ThMo2O8 (thorium molybdenum oxide) [P-3m1, No. 164] by DFT-r2SCAN => elastic shear modulus 11 GPa, elastic modulus (E) 29 GPa
TbScSe2 (terbium scandium selenide) [C2/m, No. 12] by r2SCAN with the coupling to phonons => γ (r2SCAN) 11.13 mJ/(mol K²)
beta-AgBiSe2 by r2SCAN+rVV10 => cell volume per atom 24.4 Å³/atom; vs experiment: volume = 24.77 Å³/atom (diffraction)
K2BaMo2O8 (potassium barium molybdenum oxide) [R3m, No. 160], (10-11) surface plane, alternative termination by r2SCAN+rVV10 => surface energy per unit area 0.54 J m-2
Hf2Mo3Si [P63/mmc] by DFT-r2SCAN => cell volume per atom 17.2 Å³/atom
intermetallic Nb3Mo [Fm-3m, No. 225], spin-orbit: if heavy by DFT-r2SCAN => r2SCAN electron-phonon resistivity at 300 K in the lowest-resistivity direction, including any SOC correction 11.73 μΩ cm, maximum-to-minimum directional resistivity ratio from r2SCAN with any spin-orbit coupling correction 1.00, electrical resistivity due to phonon scattering at 77 K in the Ziman approximation, using r2SCAN with any correction for spin-orbit interaction 1.72 μΩ cm, temperature coefficient of the phonon-limited resistivity at 300 K (r2SCAN, with any spin-orbit correction) 0.365 % per K, electron Drude lifetime τD at T = 300 K from r2SCAN, with spin–orbit correction if any 5.6 fs, plasma frequency (r2SCAN, with any SOC correction) 8.61 eV
TaWC2 (tantalum tungsten carbide) [P4/mmm, No. 123] by DFT-r2SCAN => transport spin polarisation Pt (negative for minority spin) 0.00 %, minimum plasma frequency over all directions 8.53 eV, max. eigenvalue of the ωp tensor 8.77 eV, resistivity–mean free path product 6.0 10⁻¹⁶ Ω m², minimum ρλ over the transport axes 5.7 10⁻¹⁶ Ω m², product of bulk resistivity and mean free path along the least favourable axis 6.2 10⁻¹⁶ Ω m²
SnAs2S2 [R-3m] by r2SCAN+rVV10 => E_form -0.30 eV atom⁻¹
MgNi9Ge2AsO16 [R-3m, No. 166], double counting: following, bands: r2scan, kelvin: 600, wavelength: 5000 by r2SCAN+DMFT at 600 K with no U on the anions, paramagnetic => DMFT energy of the lowest plasmon for the most conductive or the average polarisation 0.97 eV
ferroelectric LiNbO3 by DFT-r2SCAN (remark: with a line 81% as strong at 156 cm⁻¹) => frequency of the most intense Raman mode in the 120–400 cm⁻¹ range 253 cm⁻¹
In4Sn2Bi [I4/mmm] by DFT-PBEsol => cell volume per atom 26.8 Å³/atom
intermetallic BaAg9 (20-1) [C2/m, No. 12] by DFT-PBEsol => electron work function 3.47 eV